Simulation summary

r2SCAN+U predicts that Fe3Rh7O15 (space group P63/mcm) has a total magnetic moment per atom of 0.2 μB per atom.
r²SCAN gives Ti2CoNi (space group Pm-3m, #221) a bulk elastic modulus of 162 GPa.
r²SCAN gives LaCu3O6 (space group C2/m, #12) a mean atomic volume of 12 A^3/atom.
r2SCAN+U+rVV10 predicts that Co2ClF3 (space group C2/m) has a volumetric mass density of 4.10 g/cm3 and a signed distance to the hull of all other phases (positive above) of 29 meV/atom.
r2SCAN+rVV10 predicts that AgAuCF6 (space group P-1) has a mean atomic volume of 13 A^3/atom.
r²SCAN predicts that NaAgFe2S4 (space group Pc, #7) has a volumetric mass density of 3.32 g/cm3 and an E_coh of 3.66 eV/atom.
r²SCAN gives a (102)-oriented surface of Nb4V12BeB9 (space group P4/mcc, #124) a surface formation energy of 3.3 J/m^2.
r²SCAN gives BaNi3Se4 (space group P-1, #2) a total magnetic moment per atom of 0.1 μB per atom.
r2SCAN+U gives copper(II) metasilicate (CuSiO3) (space group Cmc21, #36) a shear modulus G of 41 GPa and a Young modulus of 91 GPa.
r2SCAN+rVV10 predicts that LaBiRuO5 (space group P4/nmm, #129) has a volumetric mass density of 6.35 g/cm3, a signed distance to the hull of all other phases (positive above) of 266 meV/atom and an E_coh of 5.29 eV/atom.
r2SCAN+rVV10 predicts that NbNF2 (space group P21/c, #14) has a volumetric mass density of 4.35 g/cm3, a signed distance to the hull of all other phases (positive above) of 39 meV/atom and an E_coh of 5.77 eV/atom.
r2SCAN+U gives Na2CuCoF7 (space group C2/c, #15) a calculated direct band gap of 0.46 eV.
r²SCAN gives Pa2CoAl3 (space group P63/mmc) a ΔE_f of -0.3 eV/atom.
r²SCAN gives MnCoNi2Ge2 (space group Pmma) a ΔE_f of -0.2 eV/atom.
r²SCAN predicts that ScRe2Os2B3C2 (space group P63/mmc) has a total magnetic moment per atom of 0.0 μB per atom.
r²SCAN predicts that Ti2FeN (space group P4/nmm) has a total magnetic moment per atom of 0.1 μB per atom.
r²SCAN predicts that ThMn2AlGe (space group I4mm, #107) has a ΔE_f of -0.4 eV/atom.
r2SCAN+rVV10 predicts that Pb5Ti6SnO18 (space group C2/m) has a total magnetic moment per atom of 0.0 μB per atom.
r²SCAN predicts that MnTcO3 (space group R3c, #161) has a mean atomic volume of 11 A^3/atom.
r2SCAN+DMFT at 600 K with a fixed double counting, paramagnetic predicts that OsV2O6 (space group P-421m) (double counting: fixed, bands: r2scan, kelvin: 600) has an E_g (DMFT, paramagnetic) of 0.0 eV, a maximum single-axis long-lived local moment of the paramagnetic phase from DMFT of 1.23 μ_B and a largest DMFT instantaneous on-site magnetic moment (z component) of 1.81 μ_B.
r²SCAN gives MnInGaAlO6 (space group P3m1, #156) a magnetization allowing for noncollinear spins of 0.00 T and a net magnetic moment per magnetic atom with unconstrained spin directions of 0.00 μ_B.
r²SCAN predicts that a (111)-oriented surface of monocalcium silicate (CaSiO3) (space group I4/mcm, #140) has a surface formation energy of 0.9 J/m^2.
diffusion Monte Carlo on cohesion (with LDA's fixed nodes) gives Sc2Be2C2S (space group P63/mmc, #194) a cohesive energy E_coh from diffusion quantum Monte Carlo of 5.60 eV/atom.
r²SCAN gives K2Fe2TiO6 (space group C2221) a maximum local magnetic moment of 3.47 μ_B, a saturation magnetisation μ_0M_s of 0.00 T and a lowest energy among non-FM spin configurations, referenced to FM of -409 meV per magnetic atom.
PBE0 predicts that alpha-cristobalite silicon(IV) oxide has a mean atomic volume of 15 A^3/atom. When it is measured, the volume is 14.27 Å³/atom (296 K, diffraction).
r²SCAN predicts that the (0001) surface of NiSi5 (space group P-3m1) (no spin) has a surface formation energy of 1.4 J/m^2.
r²SCAN gives Cr3ZnB (space group I4/mmm, #139) a total magnetic moment per atom of 0.0 μB per atom.
r²SCAN predicts that GeMo2N4 (space group Pnnm, #58) has a mean atomic volume of 10 A^3/atom.
r²SCAN gives TiSn2 (space group Fddd, #70) a mean atomic volume of 22 A^3/atom.
r2SCAN+rVV10 gives a (11-23)-oriented surface of Sc3HfFePd3Sb4 (space group R3m, #160) a surface formation energy of 1.6 J/m^2.
r²SCAN gives LaMn2Ni3 (space group Cmmm) a total magnetic moment per atom of 0.0 μB per atom.
r²SCAN predicts that YAuF6 (space group P4/mmm, #123) has a volumetric mass density of 4.78 g/cm3, a signed distance to the hull of all other phases (positive above) of 102 meV/atom and an E_coh of 4.33 eV/atom.